Calculated properties

[DFT (r2SCAN)] Ba1 Cs2 O2 [P-1]: electron band mass = 0.45 m_e
[DFT-LDA] Ba1 O6 Rh1 Ta1 [P312]: largest atomic spin magnetic moment = 0.981 Bohr magnetons
[DFT (PBEsol)] Al4 Co1 Ir5 [P4/mmm], +0.5% isotropic strain within the (001) plane: strain along the (001) plane normal = -0.575 %
[DFT (r2SCAN)] Hg2 Mg3 S8 Zn3 [P3m1]: directionally averaged hole effective mass (harmonic mean) = 0.568 m_e
[DFT-LDA] Co6 Ir1 Pt1 [P4/mmm] (remark: doubtful: it includes the strain energy of another functional's geometry): heat of formation = 0.1 eV atom⁻¹
[DFT-LDA] ordered V3Al0.5Ga0.5 [Amm2], in the Ta6AlGa lattice: calculated band-gap energy = 0.0 eV
[SevenNet-0 (machine-learned potential)] Al2 Au2 Se1 Te3 [C2]: compression modulus = 49 GPa
[DFT (PBEsol)] Co4 Hf1 In4 Pt4 Zr3 [P-43m]: net spin moment = 0.3 μB per atom
[DFT (r2SCAN)] W1 Zn7 [Fm-3m]: density of electronic states g(E) within roughly 0.2 eV on either side of the Fermi level = 0.239 states/eV per atom, Voigt–Reuss–Hill shear modulus = 54.75 GPa, Hill-averaged Young's modulus = 143.2 GPa, elastic modulus C11 = 168.2 GPa, elastic modulus C12 = 102.1 GPa, elastic modulus C44 = 76.79 GPa
[RPA@r²SCAN] YAu2Al [Fm-3m] (remark: doubtful: it includes the strain energy of another functional's geometry): heat of formation = -0.7 eV atom⁻¹
[HSE06+D3(BJ)] Re2 S5 Te3 W2 [P3m1], +1% isotropic strain within the (0001) plane: calculated band-gap energy = 0.0 eV
[v2-sregTM] As1 Rh6 Sn3 Sr1 [P-6m2], shear strain of +6.75% between the [11-20] and [1-100] directions: density of electronic states g(E) within roughly 0.4 eV on either side of the Fermi level = 0.457 states/eV per atom
[DFT (PBEsol)] Mo5 Nb2 [R-3m]: mean atomic volume = 16 Å^3/atom
[SOGGA11] As1 Cr1 Rh1 [P-62m], up-up-down spin configuration: density of electronic states g(E) within roughly 0.2 eV on either side of the Fermi level = 0.658 states/eV per atom, spin polarization P close to the Fermi level = -6.13 %, largest atomic spin magnetic moment = 3.285 Bohr magnetons, total energy with respect to the solution started from parallel spins = -26.47 meV per Cr atom [lab value: As1 Cr1 Rh1 (P-62m): ordered moment = 2.21 μB (for Cr, 3.5 K, neutron powder diffraction)]
[DFT (r2SCAN)] Ge2 Hf3 [P4/mbm], at 2.5 GPa: ΔV/V = -1.719 %
[MACE-MPA-0 (machine-learned potential)] stannite Cu2CdSiTe4 [I-42m], -4.5% biaxial strain in the (100) plane: mean atomic volume = 28 Å^3/atom
[PET-OMat-S (machine-learned potential)] Al1 B1 Ga4 N6 [P3m1] (remark: doubtful: the cell is unstable against strain in DFT): elastic modulus C11 = 228.6 GPa, elastic modulus C12 = 229.2 GPa, elastic modulus C13 = 80.62 GPa, elastic modulus C33 = 446.1 GPa, elastic modulus C44 = 90.72 GPa
[rev-vdW-DF2] S2 Se2 Te2 Zr3 [P3m1], ordered P3m1 structure with 17% unlike-atom pairs: heat of formation = -1.3 eV atom⁻¹
[MACE-MPA-0 (machine-learned potential)] Bi1 Cs1 Ge1 I6 [P-31c]: heat of formation = -0.8 eV atom⁻¹
[WC] copper manganite [Fd-3m], noncoplanar tetrahedral spin state: net spin moment = 0.0 μB per atom
[hybrid DFT (HSE06)] NiGe [C2/m], +1.5% biaxial strain in the (001) plane, other dimensions held: calculated band-gap energy = 0.0 eV
[DFT-LDA] Nb4ZnC2As [P-6m2]: density of electronic states g(E) within roughly 0.2 eV on either side of the Fermi level = 0.355 states/eV per atom
[DFT (PBEsol)] CrRh2Pb [I4/mmm]: mass density = 12.54 g/cc, mean nearest-neighbor separation = 2.753 Å, lattice parameter a = 4.084 Å, unit cell dimension c = 7.384 Å, average distance from the Pb site to its 12 nearest neighbors = 2.798 Å
[PET-OMAD-S (machine-learned potential)] As3 Ga2 In4 P3 [P3m1]: Voigt–Reuss–Hill shear modulus = 29.54 GPa, Hill-averaged Young's modulus = 76.37 GPa, elastic modulus C11 = 106.0 GPa, elastic modulus C12 = 41.56 GPa, elastic modulus C13 = 34.67 GPa, elastic modulus C33 = 119.5 GPa
[HISS] Cd1 Ge1 Mg1 [F-43m]: calculated E_g (direct) = 0.763 eV
[DFT (r2SCAN)] F4 H1 K5 [R-3m]: electron band mass = 0.55 m_e
[DFT (PBEsol)] Bi1 Cs6 S6 Sb1 [R3m]: electron band mass = 0.69 m_e
[PET-MAD-S 1.6 (machine-learned potential)] As1 Hf1 P1 Zr1 [P-6m2]: compression modulus = 127 GPa
[r²SCAN+SOC] Ba1 Fe1 O6 Se1 [P312]: net spin moment = 0.2 μB per atom
[DFT (PBEsol)] Ge1 Hg1 Li2 S2 Se2 [Fmm2], -1% isotropic strain within the (001) plane: elastic strain energy = 0.826 meV atom⁻¹, average of the two in-plane principal stresses (tension taken as positive) = -0.598 GPa
[DFT (PBEsol)] Cd3 Hg2 Se2 Te3 [Cm], -0.8% isotropic strain within the (001) plane (remark: doubtful: it relaxed to a cell whose proportions differ from the given one's by over 8%): mean atomic volume = 32 Å^3/atom
[vdW-DF3-opt2] Bi1 Pb2 Pd8 [C2/m]: density of electronic states g(E) within roughly 0.4 eV on either side of the Fermi level = 0.527 states/eV per atom